| compound | space group | system | expt. | theory | remark | result |
|---|---|---|---|---|---|---|
| NaLiMgTe2 | P3m1 | - | - | PBEsol | - | hole effective mass mh* harmonically averaged over directions 0.601 m_e; polycrystalline shear modulus in the Voigt-Reuss-Hill approximation 13.01 GPa; isotropic Young's modulus in the Voigt–Reuss–Hill (VRH) scheme 33.23 GPa; C11 49.21 GPa; C12 20.97 GPa |
| Cu2OSe | I-42d | - | - | PET-OMat-S (machine-learned potential) | - | lowest optical-branch frequency at the BZ center (negative for an imaginary mode) 33.05 cm⁻¹ |
| SrMgInAl2 | Imm2 | - | - | TPSS | - | formation energy per atom -0.21 eV per atom |
| NbMoRuC | P-6m2 | - | - | r2SCAN | - | volume 13.3 Å³/atom |
| Ti2Cu3Ga | P4/mmm | - | - | rVV10 | - | volume 14.5 Å³/atom |
| CdZn5S5Se | P3m1 | - | - | PBEsol | - | average electron effective mass 0.15 m_e |
| Cd4ZnHgSe6 | Cm | - | - | Stillinger-Weber (force field) | - | polycrystalline shear modulus in the Voigt-Reuss-Hill approximation 28.91 GPa; isotropic Young's modulus in the Voigt–Reuss–Hill (VRH) scheme 73.94 GPa; maximum phonon frequency at Γ (simulation cell) 299.8 cm⁻¹; E_mix (ref. Cd2HgSe3 and Cd2ZnSe3, both P3m1) 0.005 meV/atom; Poisson's ratio (Voigt–Reuss–Hill average) 0.279; longitudinal acoustic velocity (polycrystalline average) 3.922 km/s |
| BaScHg2Al2 | P-3m1 | - | - | SCAN | - | volume 24.5 Å³/atom |
| GaSeI | P21/m | - | - | SCAN | doubtful: it includes the strain energy of another functional's geometry | formation energy per atom -0.66 eV per atom |
| K4Na2Li2TeSe3 | Fmm2 | - | - | r²SCAN+D4 | - | orientationally averaged electronic relative permittivity εr,∞ 3.702; directionally averaged long-wavelength refractive index 1.924 |
| AgCuGa2Te3S | Cm | - | - | r2SCAN | - | volume 26.4 Å³/atom |
| K2HSCl | P21/m | - | - | LDA | - | theoretical band gap 3.50 eV |
| Cs3LuBrCl5 | P1 | - | - | PBEsol | - | bulk elastic modulus 11 GPa |
| skippenite (Bi2Se2Te) | R-3m | - | volume 29.43 Å³/atom (diffraction) | r²SCAN+D3(BJ) | - | volume 30.8 Å³/atom |
| Rh3Ga | P63/mmc | - | - | r2SCAN | - | formation energy per atom -0.32 eV per atom |
| Tl2Ga3P3S3 | Pm | - | - | r²SCAN+SOC | - | hole effective mass mh* harmonically averaged over directions 1.038 m_e |
| TiMo2TaSi4 | Pmm2 | +3% uniaxial strain along [010], other dimensions held | - | PET-OMAD-S (machine-learned potential) | without LO-TO splitting | ω_max(Γ) 396 cm⁻¹ |
| AlCoCuNi | Pmmm | - | - | PBEsol | - | net magnetization 0.18 Bohr magnetons per atom |
| MgZn4S4Se | R3m | +3% biaxial strain in the (0001) plane | - | r2SCAN | - | strain-induced change in total energy 15.77 meV/atom; direction-averaged in-plane stress σip (positive for tension) 3.888 GPa |
| GaAl2N3 | Immm | - | - | PBEsol | - | volume 8.7 Å³/atom |
| CuAsS2 | Pnma | - | - | r2SCAN | - | crystal density 4.310 g/cm^3; average nearest-neighbor distance 2.234 Å; unit-cell edge length a 5.931 Å; unit cell dimension b 3.607 Å; lattice parameter c 14.59 Å; average distance from the As site to its 3 nearest neighbors 2.354 Å |
| Mg4ZnCdS6 | C2/m | - | - | HSE06 | without LO-TO splitting | ω_max(Γ) 379 cm⁻¹ |
| Al4Te2SeS | R3m | - | - | rVV10 | - | C13 12.64 GPa; C33 35.24 GPa; C44 9.30 GPa; Poisson's ratio (Voigt–Reuss–Hill average) 0.261 |
| Ruddlesden-Popper Ba2ZrO4 | - | at 9 GPa | - | r²SCAN+D3(BJ) | - | lowest optical-branch frequency at the BZ center (negative for an imaginary mode) 101.5 cm⁻¹; orientationally averaged electronic relative permittivity εr,∞ 4.228; directionally averaged long-wavelength refractive index 2.056; linear birefringence (e-ray index minus o-ray index) 0.044 |